Simulation summary

In the lab, unstrained InF3 (R-3c) shows a band gap of 8.2 eV. Within PBE0@PBE, indium(III) fluoride (InF3) (R-3c, no. 167) (+0.75% biaxial strain in the (0001) plane) is found to have a calculated Eg^dir of 7.093 eV.

Within HSE06+D3(BJ), C10H6F6N2O2 (P-1, no. 2) is found to have a calculated Eg^dir of 4.077 eV.

C2H4FNS (P-1, no. 2) (at 2 GPa) was studied in HSE06+D3, where its calculated Eg^dir equals 4.114 eV.

Within HSE06, InTlF6 (R-3, no. 148) (on the lattice of TlGaF6) is found to have a calculated Eg^dir of 4.857 eV.

C16H4I4P4 (P-1, no. 2) (at 1.5 GPa) was studied in HSE12s, where its calculated Eg^dir equals 1.734 eV.

Within HSE06, CdHg3S4 (P-43m) (+1.5% biaxial strain in the (110) plane) is found to have a calculated Eg^dir of 0.713 eV.

Ga4AlNP4 (R3m, no. 160) was studied in r²SCAN+SOC, where its calculated Eg^dir equals 0.574 eV.

AlIn5Sb3As3 (P3m1, no. 156) was studied in revPBE0, where its calculated Eg^dir equals 0.745 eV.

Within evGW@r²SCAN, C14H8Se2 (P21/c, no. 14) (+1% biaxial strain in the (100) plane) is found to have a calculated Eg^dir of 4.640 eV.

When TiO2 (anatase, I41/amd) is measured, the smallest direct gap is 3.5 eV. cubic titania (Fm-3m, no. 225) was studied in HSE06, where its calculated Eg^dir equals 3.379 eV and its total energy with respect to the Pbcn structure equals 290.2 meV atom⁻¹.

In the lab, ZrNCl (R-3m) shows a smallest direct gap of 3.4 eV (at an unstated temperature, by optical absorption). Within HSE06, zirconium chloronitride (ZrNCl) (P4/nmm, no. 129) is found to have a calculated Eg^dir of 3.501 eV.

Experiment gives unstrained LaGaO3 (orthorhombic perovskite, Pnma) a band gap of 4.4 eV. rhombohedral perovskite lanthanum gallium oxide (+1.8% shear strain between [0001] and [1-100]) was studied in HSE06, where its calculated Eg^dir equals 5.598 eV, its energy relative to the unstrained structure equals 0.956 meV atom⁻¹ and its shear stress equals 1.474 GPa.

LiSeO2F (P21/m, no. 11) was studied in HSE06, where its calculated Eg^dir equals 5.096 eV and its reciprocal of the direction-averaged inverse hole effective mass equals 3.076 m₀.

As measured, unstrained CrSi2 (P6222) has a smallest direct gap of 0.67 eV (optical absorption). hexagonal chromium disilicide (-1% uniaxial strain along [0001]) was studied in PBEsol, where its calculated Eg^dir equals 0.504 eV.

Mg2HgZnSe4 (R3m) (on the lattice of Mg2HgZnS4) was studied in HLE17, where its calculated Eg^dir equals 1.777 eV.

Within PBEsol, TaLa2LiO6 (P21/c, no. 14) is found to have a calculated Eg^dir of 3.978 eV.